First-principles data

We ran r2SCAN on IrO8Ti2W in Cmm2 (ε = +1.5% along [001], all other strain components zero) and found that its avg. NN distance r_NN is 1.950 Å, its distance from titanium to the closest atom in its first coordination shell is 1.892 Å and its d_max from Ti to its first coordination shell is 2.069 Å.

When hexagonal zinc monosulfide is calculated with r2SCAN, the atomic volume is 19.6 Å³ per atom. Experiment gives ZnS (P63mc) a volume of 19.81 Å³/atom (diffraction).

We ran HSE03 on CoPtRh6 in Cmmm and found that its density of states within about 0.2 eV of the Fermi energy is 0.819 states/eV per atom, its spin polarisation near the Fermi level is -0.51 % and its largest on-site spin moment is 2.485 Bohr magnetons.

When BaMgZn2 in R3m (+2% uniaxial strain along [0001]) is calculated with TM, the density of states within about 0.2 eV of the Fermi energy is 0.755 states/eV per atom and the mean carrier speed at the Fermi energy is 4.049 10⁵ m/s.

We ran r2SCAN on Ba3Cu2O6Sr in C2 and found that its lattice constant a is 5.557 Å, its b-axis lattice constant is 12.89 Å, its lattice parameter c is 5.550 Å, its ρ_calc is 6.065 g/cc, its avg. NN distance r_NN is 2.156 Å and its angle between the a and c axes of the conventional cell is 95.73 degrees.

We ran HSE06 on TiAgNiGa in F-43m and found that its density of states within about 0.2 eV of the Fermi energy is 0.337 states/eV per atom and its mean carrier speed at the Fermi energy is 5.171 10⁵ m/s.

When FeGe2Mn in P4/mmm ((100) plane strained biaxially by -0.75%) is calculated with r2SCAN (remark: doubtful: this method may have relaxed the cell to another structure than the given one), the density of states within about 0.2 eV of the Fermi energy is 0.672 states/eV per atom, the mean carrier speed at the Fermi energy is 3.601 10⁵ m/s, the spin polarisation near the Fermi level is -33.89 %, the largest on-site spin moment is 3.445 Bohr magnetons and the mean biaxial stress (tension positive) is -0.076 GPa.

When magnesium tetraboride (MgB4) in Pnma ((001) plane strained biaxially by +3.6%) is calculated with r2SCAN, the atomic volume is 9.3 Å³ per atom. When unstrained MgB4 (Pnma) is measured, the volume is 9.04 Å³/atom (diffraction).

We ran HSE06 on Hf2O8SiTi in Cmm2 ((001) plane strained biaxially by -1%) and found that its calculated minimum direct energy gap is 3.785 eV.

We ran r2SCAN+D3(BJ) on BiSb3Se3 in R-3m and found that its ρ_calc is 6.638 g/cc, its avg. NN distance r_NN is 2.869 Å, its lattice constant a is 4.159 Å, its lattice parameter c is 81.28 Å and its d_avg (Se site to first-shell neighbours) is 2.938 Å.

When CuRuW in I4mm is calculated with PET-OMat-S (machine-learned potential), the atomic volume is 14.0 Å³ per atom.

When MgPb3Se4 in R-3m (uniaxially strained by -0.75% along [1-100]) is calculated with PBEsol, the atomic volume is 26.3 Å³ per atom.